DFT results

1. BrLi [P63mc, #186], at 3 GPa: DFT (PBEsol) volume 21.9 Å³/atom; vs observed: BrLi (Fm-3m) at ambient pressure: volume = 20.81 Å³/atom (diffraction)
2. Cl2MnN3SSe [P-1, #2]: rev-vdW-DF2 volume 18.5 Å³/atom
3. C2H6Cl2STe [P21, #4]: rVV10 volume 15.1 Å³/atom
4. Cu4Ag2Al9 [C2]: EAM (force field) volume 15.5 Å³/atom
5. MoTa2Ti [P4/mmm, #123]: rMS-RPBEl volume 17.1 Å³/atom
6. Al2AuCo2FeTi2 [P-4m2, #115]: DFT (PBEsol) (remark: not the ground state) volume 13.0 Å³/atom
7. Al2AsInP2 [Imm2, #44]: DFT (LDA) volume 22.3 Å³/atom
8. Au5Nb3 [P4/mmm, #123]: BEEF-vdW volume 18.3 Å³/atom
9. L21 Ru2SiTi: DFT (r2SCAN) volume 13.3 Å³/atom
10. GeMn2 [P63/mmc, #194]: DFT (PBEsol) volume 12.2 Å³/atom
11. Pb3Sn2CdTe6 [C2/m], at 0.5 GPa: hybrid DFT (HSE06) volume 32.2 Å³/atom
12. MnAu2Ag6 [P-1], -2% uniaxial strain along [100]: DFT (PBEsol) volume 16.4 Å³/atom